Within DFT (PBEsol), rock-salt ScS [Fm-3m] is found to have a DOS near EF (about ±0.2 eV) of 0.538 states/eV per atom and a mean magnitude of the group velocity on the Fermi surface of 7.204 10⁵ m/s.
Within DFT (PBE), trigonal W₂N [#162] (on the lattice of Nb2N) is found to have a DOS near EF (about ±0.2 eV) of 0.581 states/eV per atom.
B2 TiAl was studied in DFT (PBE), where its DOS near EF (about ±0.2 eV) equals 1.192 states/eV per atom, its mean magnitude of the group velocity on the Fermi surface equals 2.599 10⁵ m/s and its E − E(P6̄m2) equals -10.39 meV atom⁻¹.
tetragonal TaVSe₅ [#107] (at 2 GPa) was studied in PBE+SOC, where its DOS near EF (about ±0.2 eV) equals 0.641 states/eV per atom.
B20 MnSi (-2.25% biaxial strain in the (001) plane) was studied in DFT-LDA, where its DOS near EF (about ±0.2 eV) equals 0.991 states/eV per atom, its degree of spin polarisation around EF equals -6.20 % and its largest single-site spin moment (m_max) equals 0.502 μ_B. Experiment gives unstrained MnSi (cubic B20, P213) an ordered moment of 0.4 μB (for Mn, 0 K).
cubic perovskite SrTaO3 [Pm-3m] was studied in LDA (VWN) (remark: doubtful), where its DOS near EF (about ±0.2 eV) equals 0.235 states/eV per atom.
Within RPBE, TiSi2NbC4 [P3m1] is found to have a DOS near EF (about ±0.2 eV) of 0.318 states/eV per atom.
Within SCAN, SbGaAs2 [P-4m2] is found to have a DOS near EF (about ±0.2 eV) of 0.433 states/eV per atom and a mean magnitude of the group velocity on the Fermi surface of 5.005 10⁵ m/s.
Within DFT (PBEsol), Zr2WHfSi4 [Pm] is found to have a DOS near EF (about ±0.2 eV) of 0.504 states/eV per atom.
monoclinic TiPtNi₂Si₄ [#6] was studied in DFT (PBEsol), where its DOS near EF (about ±0.2 eV) equals 0.500 states/eV per atom.
MoReS2Se2 [P-6m2] was studied in PBE+D3(BJ), where its DOS near EF (about ±0.2 eV) equals 0.462 states/eV per atom, its degree of spin polarisation around EF equals 11.77 % and its largest single-site spin moment (m_max) equals 0.371 μ_B.
tetragonal Ti₂GaAl [#123] (+2.25% biaxial strain in the (001) plane, other dimensions held) was studied in DFT (PBEsol), where its DOS near EF (about ±0.2 eV) equals 0.835 states/eV per atom, its energy difference ΔE with respect to the unstrained lattice equals 12.74 meV atom⁻¹ and its mean in-plane stress (negative in compression) equals 5.727 GPa.
Within r²SCAN+SOC, ZrV2Nb2N5 [Imm2] is found to have a DOS near EF (about ±0.2 eV) of 0.527 states/eV per atom.
ScZrRu3Ni3 [P-4m2] (at 2.5 GPa) was studied in r2SCAN meta-GGA, where its DOS near EF (about ±0.2 eV) equals 0.911 states/eV per atom.
Within rSCAN, tetragonal TaSbSe₅ [#107] is found to have a DOS near EF (about ±0.2 eV) of 0.424 states/eV per atom.
Within DFT-LDA, orthorhombic Hf₃ZrTiN₅ [#44] is found to have a DOS near EF (about ±0.2 eV) of 0.346 states/eV per atom.
Within DFT (PBE), tetragonal HfNbN₂ [#123] (on the lattice of HfZrN2) is found to have a DOS near EF (about ±0.2 eV) of 0.475 states/eV per atom.
rhombohedral SnGe₇ [#160] (-1.5% biaxial strain in the (0001) plane) was studied in DFT (PBE), where its DOS near EF (about ±0.2 eV) equals 0.063 states/eV per atom, its energy difference ΔE with respect to the unstrained lattice equals 4.872 meV atom⁻¹ and its mean in-plane stress (negative in compression) equals -2.127 GPa.
monoclinic Nb₃WC₂ [#8] (+0.5% uniaxial strain along [001]) was studied in r2SCAN meta-GGA, where its DOS near EF (about ±0.2 eV) equals 0.391 states/eV per atom, its energy difference ΔE with respect to the unstrained lattice equals 0.368 meV atom⁻¹ and its axial stress under uniaxial loading (tensile positive) equals 1.861 GPa.
Within RPBE, MoRh [P4/mmm] is found to have a DOS near EF (about ±0.2 eV) of 0.557 states/eV per atom and a mean magnitude of the group velocity on the Fermi surface of 6.848 10⁵ m/s.
Within DFT (PBE), tetragonal ZnLiAl [#99] is found to have a DOS near EF (about ±0.2 eV) of 0.364 states/eV per atom and a mean magnitude of the group velocity on the Fermi surface of 9.100 10⁵ m/s.
ReGe2 [I4/mmm] was studied in optB86b-vdW, where its DOS near EF (about ±0.2 eV) equals 0.551 states/eV per atom, its mean magnitude of the group velocity on the Fermi surface equals 5.563 10⁵ m/s and its E − E(C2/m) equals 205.0 meV atom⁻¹.
Within r²SCAN+rVV10, trigonal ZrSnTe₄ [#164] (+0.5% biaxial strain in the (0001) plane) is found to have a DOS near EF (about ±0.2 eV) of 0.249 states/eV per atom.
Within r2SCAN meta-GGA, NiFe [R-3m] (+1.5% biaxial strain in the (0001) plane, other dimensions held) is found to have a DOS near EF (about ±0.2 eV) of 0.909 states/eV per atom, a mean magnitude of the group velocity on the Fermi surface of 3.652 10⁵ m/s, a degree of spin polarisation around EF of -70.79 % and a largest single-site spin moment (m_max) of 2.874 μ_B. As measured, unstrained Fe0.5Ni0.5 (alloy, Fm-3m) has an ordered moment of 2.54 μB (single crystal, for Fe, 300 K, disordered, neutron scattering).
Within DFT (PBEsol), trigonal WTaN₂ [#164] is found to have a DOS near EF (about ±0.2 eV) of 0.405 states/eV per atom and a mean magnitude of the group velocity on the Fermi surface of 6.040 10⁵ m/s.
Within RPBE, orthorhombic InGaSb₂ [#59] (at 6 GPa) is found to have a DOS near EF (about ±0.2 eV) of 0.407 states/eV per atom.
Within DFT (PBEsol), zinc-blende NbN is found to have a DOS near EF (about ±0.2 eV) of 0.638 states/eV per atom and a mean magnitude of the group velocity on the Fermi surface of 3.922 10⁵ m/s.
RuO2 [P42/mnm] was studied in SCAN, where its DOS near EF (about ±0.2 eV) equals 0.472 states/eV per atom.
Within DFT (PBEsol), tetragonal Pb₄CCl₄ [#139] (on the lattice of Cd4CCl4) (remark: doubtful) is found to have a DOS near EF (about ±0.2 eV) of 0.298 states/eV per atom.
Within r2SCAN meta-GGA, tetragonal ScAg₂ [#139] is found to have a DOS near EF (about ±0.2 eV) of 0.370 states/eV per atom and a mean magnitude of the group velocity on the Fermi surface of 5.531 10⁵ m/s.
ScTiN2 [Pmmn] was studied in DFT (PBE), where its DOS near EF (about ±0.2 eV) equals 0.305 states/eV per atom.
trigonal Sn₂SSe₂Te [#156] (on the lattice of Mo2SSe2Te) was studied in PBE+D3(BJ), where its DOS near EF (about ±0.2 eV) equals 0.500 states/eV per atom.